Calculated properties

compound & space group & theory & remark & result & experimental value \\
\hline
Cu2ZnSnS4 & I-4 & DD-r2SCANH with spin-orbit coupling & - & computed band gap 1.2 eV & - \\
orthorhombic MgTa$_2$N$_4$ & Cmcm & DD-RSH-CAM with spin-orbit coupling & - & computed DD-RSH-CAM direct–fundamental gap difference E$_g$,dir − E$_g$ 0.55 eV & - \\
rhombohedral Sr$_3$Pd$_7$B$_2$(0001) slab & R$\bar{3}$m & r2SCAN meta-GGA & on (0001), S nearest to Pd and Sr, H to Pd & dissociation barrier of adsorbed H$_2$S (r2SCAN) 0.12 eV; E$_{TS}$ for H$_2$S dissociation in r2SCAN -0.572 eV & - \\
orthorhombic LiGe$_2$N$_3$ & Cmc2$_1$ & G0W0 with spin-orbit coupling & - & computed band gap 4.8 eV & band gap = 3.9 eV (powder, diffuse reflectance) \\